Computed values

Q: What does DFT (PBE) give for Ti₆BSi₂ (P6̄2m) (under +4.5% shear between [11̄00] and [0001])?
A: The density of states at the Fermi level is 0.621 states/eV per atom, the energy relative to the unstrained cell is 10.95 meV/atom and the shear stress is 5.277 GPa.

Task: estimate the DFT-LDA result for AgTiAl2 (P-6m2).
Answer: volume 16 Å³/atom

Task: estimate the r2SCAN meta-GGA result for CoFe (Pm3̄m).
Answer: energy relative to the P-6m2 structure -827.1 meV/atom, Poisson's ratio (Hill average) 0.252, longitudinal speed of sound in a polycrystal 6.545 km/s, transverse speed of sound in a polycrystal 3.767 km/s and elastic Debye temperature 551.8 K

Task: estimate the PET-OMat-S (machine-learned potential) result for simple cubic Ge.
Answer: elastic constant C11 175.5 GPa, elastic constant C12 30.62 GPa and elastic constant C44 -2.48 GPa

Q: What does GW (G0W0@PBE) give for AlBP2 (R3m)?
A: The theoretical band gap is 1.2 eV.

Q: What does PET-OMAD-S (machine-learned potential) give for WHfCSi (R3m) (remark: doubtful: it relaxed to a cell whose proportions differ from the given one's by over 8%)?
A: The shear modulus (Hill average) is 23.93 GPa, the Young's modulus (Hill average) is 68.83 GPa, the elastic constant C11 is 257.0 GPa, the elastic constant C12 is 131.8 GPa, the elastic constant C13 is 153.2 GPa and the elastic constant C33 is 286.2 GPa.

Q: What does DFT (PBE) give for cubic RbCdF3 (Pm-3m)?
A: The mean electron effective mass is 0.43 m_e.

Task: estimate the SCAN result for MnFeAuAl (F4̄3m) (keeping the MnFeNiAl lattice).
Answer: theoretical band gap 0.0 eV

Task: estimate the DFT (PBEsol) result for Cu₃Co (Imm2).
Answer: theoretical band gap 0.0 eV

Task: estimate the PET-OMat-S (machine-learned potential) result for HfZrO4 (I41/a) (-2.4% uniaxial strain along [001]).
Answer: volume 11 Å³/atom

Task: estimate the DFT (PBE) result for MnCoPt₃Pd₃ (P4̄m2).
Answer: lattice constant a 3.897 Å, lattice constant c 7.817 Å, density 14.25 g/cm³, mean distance to the nearest neighbour 2.743 Å, shortest distance from Mn to its first shell of neighbours 2.756 Å and longest distance from Mn to its first shell of neighbours 2.782 Å

Task: estimate the DFT (PBE) result for MnFePtNi (Pmmm).
Answer: net magnetic moment 1.8 μB/atom

Task: estimate the MACE-MPA-0+D3(BJ) (machine-learned potential) result for PTaO4 (Cmmm).
Answer: bulk modulus 168 GPa

Q: What does DFT (PBEsol) give for AuSb₄ (C2/c)?
A: The density of states within about 0.2 eV of the Fermi level is 0.438 states/eV per atom.

Task: estimate the DFT (PBEsol) result for cubic Laves phase NaAu₂ (biaxial ε∥ = -0.5%, (001) plane).
Answer: volume 20 Å³/atom
In experiments on unstrained NaAu2 (Fd-3m), the volume is 20.16 Å³/atom (diffraction).

Task: estimate the HSE06@PBE result for ordered Mg₀.₅Zn₀.₅Se (P3m1) (biaxial ε∥ = +0.8%, (0001) plane).
Answer: theoretical band gap 2.6 eV

Q: What does DFT (PBE) give for KTaO₂S (P4mm)?
A: The formation energy is -2.1 eV/atom.

Q: What does r2SCAN meta-GGA give for a nanosheet of Sn₂ZrPtS₄Se₄ (uniaxially strained in-plane by +1.5%, normal to a shortest lattice vector)?
A: The transverse strain in the plane is -0.418 %.

Q: What does HSE06@PBE give for K₂Zn₆O₇ (P4₂/mnm) (-2.4% biaxial strain parallel to (001), zero out-of-plane strain)?
A: The theoretical band gap is 2.7 eV.

Q: What does DFT (PBE) give for Ti₂PtNiSi₄ (Pm) (biaxial ε∥ = +1%, (010) plane)?
A: The volume is 15 Å³/atom.

Task: estimate the PET-OMat-S (machine-learned potential) result for PdCd₃ (Pm3̄m).
Answer: volume 19 Å³/atom

Q: What does DFT (PBEsol) give for V₂MoRu (Fm3̄m) (remark: without LO-TO splitting)?
A: The highest zone-center phonon frequency is 250 cm-1.

Task: estimate the PBE+D3(BJ) result for ordered InTe₀.₂₅Se₀.₂₅S₀.₅ (P3m1).
Answer: lattice constant a 4.038 Å, lattice constant c 16.52 Å, density 5.197 g/cm³ and mean distance to the nearest neighbour 2.649 Å

Q: What does revPBE give for KAgCl2 (Cm) (remark: doubtful: it includes the strain energy of another functional's geometry)?
A: The formation energy is -1.1 eV/atom.

Task: estimate the optB88-vdW result for ordered WS₁.₇₅Se₀.₂₅ (P3m1) (+1% biaxial strain parallel to (0001), zero out-of-plane strain).
Answer: theoretical band gap 0.7 eV

Task: estimate the r2SCAN meta-GGA result for ZrMoCN (P3m1) (+3% uniaxial strain along [0001], other dimensions held).
Answer: density of states within about 0.2 eV of the Fermi level 0.774 states/eV per atom, mean Fermi velocity 2.905 10⁵ m/s and uniaxial stress, positive in tension 13.58 GPa

Q: What does DFT (PBEsol) give for cubic perovskite CsPbBr₃ (-1.6% strain applied along the [111] axis)?
A: The volume is 42 Å³/atom.
When unstrained CsPbBr3 (Pm-3m) is measured, the volume is 40.45 Å³/atom (diffraction).

Task: estimate the MACE-MPA-0 (machine-learned potential) result for Nb2MoVO8 (Pm) (-1% uniaxial strain along [100]) (remark: doubtful: it relaxed to a cell whose proportions differ from the given one's by over 8%).
Answer: volume 12 Å³/atom

Task: estimate the AM05 result for ScAl5N6 (P3m1) (on the lattice of GaAl5N6).
Answer: theoretical smallest direct gap 3.169 eV

Task: estimate the DFT (PBEsol) result for ordered W₀.₇₅Mo₀.₂₅Si₂ (C2/m).
Answer: formation energy -0.5 eV/atom

Task: estimate the r2SCAN meta-GGA result for ZnSiP₂ (Pmm2).
Answer: energy relative to the I-42d order 47.98 meV/atom

Task: estimate the HSE06@PBE result for GaAl5As6 (P3m1).
Answer: theoretical band gap 1.9 eV